First-principles data

## Sn3S2Se4 (space group P3m1), Hf substituting for Sn (site 3 of 3), 1 in 12
PET-OMat-S+D3(BJ) (machine-learned potential) results
ΔE$_{sub}$: -2.42 eV

## 2H-tantalum disulfide (space group P6$_3$/mmc), arsenic dopant on a sulfur site, 1 of 16 replaced
PBE+D3(BJ) results
N(E) within ~0.4 eV of E$_F$: 0.644 states/eV per atom

## Mg2HgZnO4 (space group Pmmm), Sb substituting for Mg (site 1 of 2), under +1% of biaxial strain in the (100) plane, 25% Sb
DFT-PBEsol results
N(E) within ~0.4 eV of E$_F$: 0.097 states/eV per atom

## As6 Ga5 In1 (space group Pmm2), neutral arsenic vacancy defect (site 3 of 4), 24 atoms per supercell, pure elements as reference
MACE-MPA-0 (machine-learned potential) results
formation energy: 2.23 eV

## rock-salt tin telluride (space group Fm$\bar{3}$m), (110)-oriented surface, d$_{slab}$ = 9.0 Å
PET-MAD-S 1.6 (machine-learned potential) results
surface energy per unit area: 0.22 J/m^2

## Se2 Te3 Zn5 (space group R3m), (11$\bar{2}$0)-oriented surface, d$_{slab}$ = 8.5 Å
DFT-PBE results
conduction band minimum below the vacuum level: 3.72 eV

## chalcopyrite magnesium silicon nitride, neutral silicon on the nitrogen site, calculated in a cell of 32 atoms
rSCAN results
total spin moment m$_s$ of the cell: 1 μ_B
maximum atom-resolved spin moment: 0.241 μ_B

## WC-type niobium nitride, (11$\bar{2}$0)-oriented surface, d$_{slab}$ = 7.4 Å
DFT-PBE results
N(E) within ~0.2 eV of E$_F$: 0.557 states/eV per atom

## Ge1 O4 Pb1, thin film exposing the (010) face, approximately 10 Å in thickness, {110}-oriented in the parent tetragonal frame, sulfur in place of the outermost oxygen
DFT-PBE results
N(E) within ~0.2 eV of E$_F$: 0.178 states/eV per atom

## SnS2 (space group Fd-3m), (001) surface, 10.6 Å film
BLYP+D3(BJ) results
ionization potential (IP): 5.67 eV
experimental value: SnS2 (2H polytype, hexagonal layered, P-3m1): ionisation energy = 6.44 eV (single crystal, (001) face, 300 K, XPS valence band and secondary electron cut-off)

## Pb1 S1 Se1 Zn1 (space group P3m1), aluminum dopant on a lead site (3-fold site), x_Al = 25%
PBEsol+D3(BJ) results
calculated HOMO-LUMO energy gap ΔE$_{HL}$: 0.000 eV

## Hf1 Mo2 Si2 Zr1 (space group Pmc2$_1$), neutral oxygen interstitial, calculated in a cell of 24 atoms
DFT (r2SCAN) results
N(E) within ~0.4 eV of E$_F$: 0.417 states/eV per atom

## hexagonal-diamond germanium (space group P6$_3$/mmc)
SevenNet-0 (machine-learned potential) results
volume: 23.8 Å³ per atom
experimental value: Ge (Fd-3m): volume = 22.63 Å³/atom (298 K, diffraction)

## Be2 Li1 (space group Fd$\bar{3}$m), neutral lithium on the beryllium site, calculated in a cell of 48 atoms
SCAN results
N(E) within ~0.4 eV of E$_F$: 0.253 states/eV per atom

## cubic calcium fluoride, neutral copper interstitial, calculated in a cell of 24 atoms
DFT (LDA) results
total spin moment m$_s$ of the cell: 0.999 μ_B
maximum atom-resolved spin moment: 0.416 μ_B

## orthorhombic tridymite (silica) (space group C222$_1$), (110)-oriented surface, d$_{slab}$ = 4.4 Å
DFT-PBEsol results
conduction band minimum below the vacuum level: 2.82 eV
experimental value: SiO2 (amorphous): electron affinity = 0.9 eV (300 K, approximate)

## Bi3 Sb1 Te6 (space group R3m), germanium dopant on a bismuth site (site 2 of 3), 1 of 12 replaced
rVV10 results
ΔE$_{sub}$: 0.59 eV

## Cu5 Ni1 (space group C2/m), (010)-oriented surface, d$_{slab}$ = 5.4 Å
DFT-PBE results
mean nearest-neighbour distance: 2.514 Å
slab thickness between the outermost nuclei: 3.623 Å
minimum interatomic distance: 2.494 Å

## In1 Na1 Se2 (space group R$\bar{3}$m)
vdW-DF results
remark: doubtful: it includes the strain energy of another functional's geometry
formation energy per atom: -0.85 eV per atom

## C1 N1 Nb2 (space group P$\bar{3}$m1), neutral nitrogen vacancy defect, (0001) biaxial strain ε = +2%, 36-atom cell, relative to the pure elements
DFT-PBE results
remark: doubtful: it includes the strain energy of another functional's geometry
formation energy: 2.04 eV

## As3 Ga1 Ti2 (space group P$\bar{6}$m2), (11$\bar{2}$0)-oriented surface, d$_{slab}$ = 7.2 Å
PET-OMAD-S (machine-learned potential) results
surface energy per unit area: 0.99 J/m^2

## CdZnSe2 (space group R3m), (11-20) surface, 6.2 Å film
HSE06@PBE results
calculated min. direct gap: 2.544 eV
experimental value: bulk CdZnSe2 (alloy, F-43m): band gap = 2.1 eV (experimental value quoted from Adachi's 2009 compilation)

## GeSSe, P substituting for S in a sheet, 1 in 12
DFT-PBE results
remark: doubtful: it includes the strain energy of another functional's geometry
ΔE$_{sub}$: 1.37 eV

## TiBi2AlO6 (space group R-3), (11-20) surface, 8.3 Å film
PET-OMAD-S (machine-learned potential) results
surface energy per unit area: 0.64 J/m^2

## Hg1 Te2 Zn1 (space group R3m)
DFT-PBEsol results
formation energy per atom: -0.27 eV per atom

## B1 In1 N1 Sb1 (space group R3m), (11$\bar{2}$0)-oriented surface, d$_{slab}$ = 5.4 Å
DFT (LDA) results
work function φ: 4.66 eV

## Nb3 Ru4 Ta1 (space group Cmmm), (010)-oriented surface, d$_{slab}$ = 5.9 Å
DFT (r2SCAN) results
remark: doubtful
N(E) within ~0.2 eV of E$_F$: 1.056 states/eV per atom

## molybdenum trioxide-II (space group P2$_1$/m), phosphorus dopant on an oxygen site (site 2 of 3), 1 of 24 replaced
DFT (LDA) results
remark: doubtful: the moment doesn't fit the electron count, so bands are partly filled on this k-mesh
calculated widest band gap in the vicinity of the Fermi level: 0.405 eV
calculated HOMO-LUMO energy gap ΔE$_{HL}$: 0.000 eV
experimental value: undoped MoO3 (orthorhombic layered, Pnma): band gap = 3.0 eV

## S3 Se4 Te1 W4 (space group Pm)
rev-vdW-DF2 results
energy relative to the composition-weighted average of WSSe and WTeSe in their Pm forms: 1.936 meV atom⁻¹

## C4 Mo1 Zr3 (space group R$\bar{3}$m), neutral carbon vacancy defect (next to 6 Zr), calculated in a cell of 32 atoms
DFT-PBEsol results
N(E) within ~0.4 eV of E$_F$: 0.292 states/eV per atom

## tetragonal magnesium fluoride, (101)-oriented surface, d$_{slab}$ = 5.2 Å
HSE06@PBE results
calculated min. direct gap: 8.312 eV
experimental value: bulk MgF2 (P42/mnm): band gap = 12.2 eV

## Fe1 Ni1 (space group P4/nmm)
EAM (force field) results
remark: doubtful: it relaxed to a cell whose proportions differ from the given one's by over 8%
volume: 10.7 Å³ per atom
experimental value: Fe1 Ni1 (P4/mmm): volume = 11.49 Å³/atom (diffraction)